Computed values

## CuAs3O8 (space group C2/m)
DFT (PBEsol) results
lattice constant a: 8.107 Å

## CuIrS2 (space group P2/m)
hybrid DFT (HSE06) results
E_f: -0.43 eV atom⁻¹

## K4Sr3CdBi4 (space group I-42m)
DFT (PBEsol) results
v_t (polycrystal): 1.260 km/s
Debye temperature (elastic): 120.9 K

## InGaNSb (space group Pmn21), (100) surface, 5.7 Å film
DFT (r2SCAN) results
surface energy: 0.50 J/m²

## La9Al3O2 (space group P-3m1), N dopant on an O site (N_O), substitution level 1/4
hybrid DFT (HSE06) results
DOS within ~0.4 eV of E_F: 0.623 states/eV per atom

## Ti6C3O2 (space group C2/m), (110) surface, t_film = 13.0 Å
AM05 results
work function Φ: 2.45 eV

## Rh3Co (space group P63/mmc)
PBEsol+DMFT results
maximum long-time d-shell magnetic moment in the paramagnetic phase: 1.089 μ_B
max. instantaneous d moment: 1.774 μ_B

## Y2Cu3AlGa (space group Cm)
WC results
calculated electronic band gap: 0.00 eV

## VOF2 (space group P21/c), N dopant on an O site (N_O), substitution level 1/8
DFT (PBEsol) results
DOS within ~0.4 eV of E_F: 0.276 states/eV per atom
spin polarization ratio near the Fermi energy: 86.09 %
total magnetization of the cell: 7 μ_B
maximum atom-resolved spin moment: 0.774 μ_B

## BiAs3S6 (space group P21/m), 2D sheet, 2-layer slab
HSE06+D3 results
remark: doubtful: the k-mesh, or the interpolation on it, may be too coarse
cleaving energy: 0.44 J/m²

## La2Ir4InGa3 (space group P-4m2), Pb substituting for In, 1 in 4
r2SCAN+SOC results
DOS within ~0.4 eV of E_F: 0.473 states/eV per atom

## ZrTi6Sb6 (space group P6/mmm)
DFT (PBEsol) results
DOS within ~0.4 eV of E_F: 0.600 states/eV per atom
arithmetic mean of the Voigt and Reuss shear moduli: 76.24 GPa
Young's modulus (Voigt–Reuss–Hill average): 186.5 GPa
c11: 214.6 GPa
c12: 62.54 GPa
c13: 54.34 GPa

## Hf2ZrCoCu2Al3 (space group Amm2), (110) surface, t_film = 5.6 Å
DFT (PBEsol) results
surface energy: 2.39 J/m²

## Y3RhPd2In2Sn (space group Amm2)
OFR2 results
remark: doubtful: it includes the strain energy of another functional's geometry
E_f: -0.88 eV atom⁻¹

## ordered In0.8Ga0.2As (space group Cm), neutral Ga-on-In antisite defect (Ga_In) (site 1 of 4), periodic cell with 30 atoms
hybrid DFT (HSE06) results
calculated maximum gap around the Fermi energy: 0.309 eV
calculated energy of the lowest unoccupied state relative to the highest occupied state: 0.309 eV
experimental value: In0.8Ga0.2As (alloy, zinc blende, F-43m): band gap 0.55 eV (film, 77 K, photoluminescence)

## Sr8Ca (space group I4/mmm), (110) surface, 17.6 Å film
PET-OMat-S (machine-learned potential) results
surface energy: 0.30 J/m²

## HfZr2Se2Te4 (space group Cm), 2D sheet, 1 monolayer
r2SCAN+D3(BJ) results
E_vac − E_VBM: 4.92 eV

## K2NaTiOF5 (space group I4mm), (100) surface, t_film = 5.9 Å
HSE12s results
E_vac − E_VBM: 8.17 eV

## V3W6Cr2, (110)-cut slab, roughly 8 angstroms thick, using the ordered phase's crystallographic axes, outermost chromium atoms replaced by iron
DFT (r2SCAN) results
net magnetization: 0.24 μB/atom

## CuIn4AlSe8 (space group P-42m)
PET-MAD-S 1.6 (machine-learned potential) results
E_f: -0.71 eV atom⁻¹

## ordered Ba0.5Ca0.5Rh3Ge2 (space group P6/mmm)
hybrid DFT (HSE06) results
calculated electronic band gap: 0.00 eV

## MgHf2Zr (space group P4mm), Ca dopant on a Mg site (Ca_Mg), substitution level 1/9
HSE12 results
DOS within ~0.4 eV of E_F: 0.679 states/eV per atom

## Cs2MgSnTe4 (space group I-42m)
DFT (r2SCAN) results
E_f: -0.95 eV atom⁻¹

## CoGaGe (space group Pnma), As substituting for Ge, 12.5% As
hybrid DFT (HSE06) results
DOS within ~0.4 eV of E_F: 0.354 states/eV per atom